Within PET-MAD-S 1.6+D3(BJ) (machine-learned potential), W4Se7Te (P3m1) is found to have an average volume per atom of 21.3 Å^3/atom.
Mg2Si (Fm-3m) was studied in AM05, where its Voigt–Reuss–Hill shear modulus equals 46.36 GPa, its Young's modulus (Voigt–Reuss–Hill average) equals 109.8 GPa, its single-crystal elastic constant C11 equals 122.0 GPa, its single-crystal elastic constant C12 equals 26.11 GPa and its single-crystal elastic constant C44 equals 45.34 GPa. Experimentally, it has a shear modulus of 47.6 GPa (Voigt average from measured stiffnesses), a Young's modulus of 120 GPa (antifluorite), a C11 of 121 GPa, a C12 of 22 GPa and a C44 of 46.4 GPa (300 K).
orthorhombic NaBF<sub>4</sub> was studied in GGA-PBE (remark: doubtful), where its lattice parameter b equals 6.359 Å. Measurements on it find a = 6.842, b = 6.272, c = 6.795 Å (293 K, synchrotron powder XRD, on the paper's own axes).
GaSb-I ((001) biaxial strain, ε = +1%) was studied in LDA (remark: without LO-TO splitting), where its highest-frequency Γ mode without LO–TO splitting equals 227 cm-1. Measurements on unstrained GaSb (zinc blende, F-43m) find a highest zone-centre phonon of 225.6 cm⁻¹ (Raman scattering).
Within GGA-PBE, B<sub>2</sub>NP (P3m1) is found to have a hole effective mass m<sub>h</sub>* harmonically averaged over directions of 0.326 m0, a Voigt–Reuss–Hill shear modulus of 184.1 GPa, a Young's modulus (Voigt–Reuss–Hill average) of 429.1 GPa, a single-crystal elastic constant C11 of 441.8 GPa and a single-crystal elastic constant C12 of 95.40 GPa.
Within GGA-PBE, ScSbO4 (Cmmm) (+3.6% shear strain between [001] and [010]) (remark: doubtful: the differences between the cells may be largely numerical noise or rounding) is found to have a CBM effective mass of 0.33 m0.
Within PBE+U, RbLaMnO<sub>3</sub> (C2/m) is found to have a unit-cell parameter a of 13.99 Å, a lattice parameter b of 4.065 Å, a unit cell dimension c of 7.750 Å and a β angle of the conventional unit cell of 104.3 degrees.
Within SevenNet-0 (machine-learned potential), W<sub>2</sub>MoCrN<sub>4</sub> (P3m1) (remark: without LO-TO splitting) is found to have a highest-frequency Γ mode without LO–TO splitting of 639 cm-1.
Sr3ZrTi2O9 (P4/mmm) was studied in GGA-PBE, where its calculated VBM–CBM gap equals 1.79 eV.
2H-VSe<sub>2</sub> (P6<sub>3</sub>/mmc) was studied in LDA, where its magnetic moment per atom equals 0.20 Bohr magnetons per atom.
Within rev-vdW-DF2, NbWS<sub>3</sub>Se (P3m1) is found to have an average volume per atom of 19.2 Å^3/atom.
HfMoCo2Si2 (Pmn21) was studied in r2SCAN+rVV10, where its DOS within ~0.4 eV of E<sub>F</sub> equals 0.518 states/eV per atom.
Within MS2, MnCoPb (F-43m) is found to have a DOS within ~0.2 eV of E<sub>F</sub> of 1.143 states/eV per atom, a Fermi-surface average of v<sub>F</sub> of 2.881 10⁵ m/s, a spin polarization near E<sub>F</sub> of -64.64 % and a largest local spin magnetic moment μ<sub>spin</sub> of 3.862 Bohr magnetons.
In<sub>2</sub>Ga<sub>5</sub>As<sub>7</sub> (P1) ((100) biaxial strain, ε = -1.2%) was studied in r²SCAN, where its maximum first-shell bond length around arsenic equals 2.627 Å and its strain perpendicular to the (100) plane equals 0.745 %.
MgCo6Ge6 (P6/mmm) (+3.6% uniaxial strain along [11-20]) was studied in r²SCAN, where its calculated VBM–CBM gap equals 0.00 eV.
ordered In<sub>0.5</sub>Ga<sub>0.5</sub>N (P3m1) ([11-20] axis strained uniaxially by -1.5%) was studied in GGA-PBEsol, where its strain energy equals 1.918 meV atom⁻¹ and its uniaxial stress (tension positive) equals -3.000 GPa.
MnFePtNi (Pmmm) (+2.4% biaxial strain in the (010) plane, other dimensions held) was studied in GGA-PBE, where its DOS within ~0.2 eV of E<sub>F</sub> equals 1.036 states/eV per atom, its Fermi-surface average of v<sub>F</sub> equals 2.966 10⁵ m/s, its spin polarization near E<sub>F</sub> equals -54.18 %, its largest local spin magnetic moment μ<sub>spin</sub> equals 3.353 Bohr magnetons, its strain energy equals 15.99 meV atom⁻¹ and its avg. in-plane stress (+ = tension) equals 7.908 GPa.
FeSi (Fm-3m) was studied in GGA-PBEsol (remark: not the ground state), where its magnetic moment per atom equals 0.56 Bohr magnetons per atom. Experimentally, FeSi (phase not stated) has a saturation moment per atom of 0.1 μB (5 K, disordered alloy, per Fe atom, magnetisation measurements).
MgNiCr<sub>3</sub>O<sub>8</sub> (P2<sub>1</sub>) was studied in PBE+U, where its largest local spin magnetic moment μ<sub>spin</sub> equals 2.230 Bohr magnetons.
Within GGA-PBEsol, ordered Hf<sub>0.5</sub>Zr<sub>0.5</sub>O<sub>2</sub> (Pc) ([010] axis strained uniaxially by +1.6%) is found to have a maximum first-shell bond length around hafnium of 2.248 Å and an average Poisson strain of -0.416 %.
Within GGA-PBEsol, TaVS5 (I4mm) (at 2 GPa) is found to have a DOS within ~0.2 eV of E<sub>F</sub> of 0.552 states/eV per atom.
Within HSE06@PBE, Ga<sub>2</sub>AlAs<sub>3</sub> (P3m1) (P3m1 site ordering, fraction of unlike pairs = 17%) is found to have a calculated VBM–CBM gap of 1.25 eV.
Within r²SCAN, Ga<sub>3</sub>Al<sub>3</sub>PAs<sub>5</sub> (P3m1) is found to have a lowest q = 0 optical phonon frequency ν<sub>opt</sub> (minus sign if imaginary) of 42.12 cm-1.
Pd<sub>2</sub>Au<sub>2</sub>In<sub>3</sub>Sn (Amm2) ([001] axis strained uniaxially by -1.2%) was studied in LDA, where its average volume per atom equals 18.9 Å^3/atom.
Sc2AlN3 (P-3m1) was studied in GGA-PBE, where its calculated smallest valence-to-conduction band gap at the same k-point equals 1.836 eV.
NbWO<sub>5</sub> (I4mm) (pressure: 6 GPa) was studied in PET-OMat-S (machine-learned potential), where its average volume per atom equals 18.2 Å^3/atom.
ordered PbSe<sub>0.5</sub>Te<sub>0.5</sub> (P4/mmm) was studied in GGA-PBE, where its average volume per atom equals 33.2 Å^3/atom.
Within GGA-PBEsol, In<sub>2</sub>Ga<sub>3</sub>AlP<sub>6</sub> (Cm) is found to have an E<sub>f</sub> of -0.34 eV per atom.
Within PET-OMAD-S (machine-learned potential), LiGaSe<sub>2</sub> (R3m) is found to have an E<sub>f</sub> of -0.78 eV per atom.
ordered GaTe<sub>0.25</sub>Se<sub>0.75</sub> (P3m1) was studied in PBE+D3(BJ), where its hole effective mass m<sub>h</sub>* harmonically averaged over directions equals 0.150 m0, its Voigt–Reuss–Hill shear modulus equals 18.71 GPa, its Young's modulus (Voigt–Reuss–Hill average) equals 46.63 GPa, its single-crystal elastic constant C11 equals 86.20 GPa and its single-crystal elastic constant C12 equals 23.55 GPa.
BaSrAl<sub>7</sub>Ge (P4mm) ((001) biaxial strain, ε = +3%) was studied in GGA-PBE, where its average volume per atom equals 23.9 Å^3/atom.
ordered In<sub>0.25</sub>Ga<sub>0.25</sub>Al<sub>0.5</sub>N (Pm) was studied in WC (remark: doubtful: it includes the strain energy of another functional's geometry), where its E<sub>f</sub> equals -0.79 eV per atom.